MACE-MPA-0 (machine-learned potential) predicts that MgPt4Ni4 [I4/mmm] has an elastic constant C44 of 119.7 GPa, a highest zone-centre vibration of the computed cell of 334.4 cm⁻¹, a Poisson's ratio (Hill average) of 0.310, a longitudinal speed of sound in a polycrystal of 4.578 km/s, a transverse speed of sound in a polycrystal of 2.402 km/s and an elastic Debye temperature of 334.3 K.
r²SCAN predicts that the (001) surface of ZrTa5Ru6 [P2/m] (13.6 Å film) has a surface energy of 2.32 J/m2.
WC predicts that the (010) surface of Ca2GaSi [Amm2] (13.2 Å film) has a work function of 3.32 eV.
MS0 gives Sr3YPd4 [Cm] a calculated band gap of 0.00 eV.
PBEsol predicts that the (110) surface plane of TiVRhGa [F-43m] (4.3 Å thick) has a work function of 4.31 eV.
LDA predicts that the (11-20) surface of Cd4SnS4Se [R3m] (7.8 Å film) has an electron affinity of 4.51 eV.
PBEsol predicts that a neutral yttrium antisite on the palladium site (13-fold site) in CaYPd8B2 [P-31m] (36-atom supercell) has a density of states within about 0.4 eV of the Fermi level of 0.364 states/eV per atom.
SCAN gives copper incorporated on the hafnium sublattice in cotunnite hafnium dioxide [Pnma] (with 25% copper) a net spin moment of the cell of 1.004 μB and a largest spin moment on one atom of 0.564 μB.
r2SCAN+SOC predicts that the (100) surface plane of BaPt2Al2 [P4/nmm] (8.9 Å thick) (remark: doubtful) has a density of states within about 0.2 eV of the Fermi level of 0.439 states/eV per atom.
mBEEF predicts that YFeB [P4/nmm] has a density of states within about 0.2 eV of the Fermi level of 0.670 states/eV per atom, a spin polarisation near the Fermi level of -38.54 % and a largest spin moment on one atom of 1.227 μB.
mTASK gives a neutral As interstitial in Al5As3Se3 [Pm] (33-atom cell) a net spin moment of the cell of 1 μB and a largest spin moment on one atom of 0.338 μB.
WC predicts that iron incorporated on the tin sublattice in SrSnO3 (strontium tin oxide) [Imma] (1/6 substitution) (remark: doubtful) has a calculated widest gap near the Fermi level of 0.536 eV. Measurements on undoped SrSnO3 (Pnma) find a band gap of 4.1 eV.
HSE12s predicts that the (010) surface of NiPS [Pca21] (11.0 Å film) has a calculated band gap of 0.00 eV.
r2SCAN+SOC predicts that the (110) surface plane of LaYInGa [P4mm] (10.4 Å thick) has a surface energy of 0.94 J/m2.
PBEsol gives a neutral Sr vacancy in SrCaAg2 [Pmma] (32-atom cell, from the pure elements) a defect formation energy of 2.14 eV.
r2SCAN+rVV10 predicts that gold incorporated on the magnesium sublattice in Rb2MgMnF6 [Fm-3m] (1/4 substitution) has a substitution energy of 8.93 eV.